crystal	symmetry	system	method	result	observed
NaAlTe2	I4/mcm	-	HSE06	calculated least direct gap 2.07 eV; density 4.35 g/cm³; energy above competing phases 14 meV/atom	-
Na7Cr2Cl11	No. 5	-	r2SCAN+U	density 2.28 g/cm³; energy above competing phases 54 meV/atom	-
NaMg2PBr2	No. 164	gap: G0W0, wavelength: 589, thickness: 500	r2SCAN+rVV10 with independent particles and G0W0's gap, at long wavelengths	long-wave refractive index by independent particles 1.97; long-wave birefringence by independent particles 0.083	-
Ca6Fe17O32	No. 8	-	r2SCAN+U	volume 12.2 Å³/atom	-
Eu(OCN)2	Fdd2	-	r2SCAN+rVV10	calculated least direct gap 1.02 eV	-
Cs2HfCl6	No. 225	-	HSEsol	calculated least direct gap 5.55 eV; density 3.87 g/cm³; energy above competing phases -68 meV/atom	optical gap = 5.6 eV (powder, photoluminescence excitation maximum of the intrinsic 375 nm emission), density = 3.9 g/cm³ (single crystal)
wurtzite-derived Mg2SbN3	No. 36	-	r2SCAN+rVV10	net moment 0.00 μB/atom	-
MgS2O7	No. 4	-	PBE	energy of formation -1.63 eV/atom	-
SrFeSi	No. 129	-	r2SCAN	energy of formation -0.26 eV/atom	-
LiVO2F	Cc	-	r2SCAN+U+rVV10	net moment 0.20 μB/atom	-
Ca3Pt2Sn3	No. 189	-	r2SCAN	density 7.36 g/cm³; cohesive energy 4.22 eV/atom; states at Fermi level 0.429 per eV per atom	-
CaGa2N2	P63/mmc	start: r²SCAN	GW (G0W0@r2SCAN)	calculated band gap 2.48 eV	-
TiVCl4	No. 10	-	r2SCAN+U+rVV10	density 3.00 g/cm³; energy above competing phases 1 meV/atom	-
Be3H4F2	No. 1	-	r2SCAN	density 1.21 g/cm³; energy above competing phases 58 meV/atom; cohesive energy 3.67 eV/atom	-
NbRu3Sn2	No. 164	-	PBE	energy of formation -0.14 eV/atom	-
Heusler YPd2Sb	-	-	r2SCAN	volume 19.4 Å³/atom	-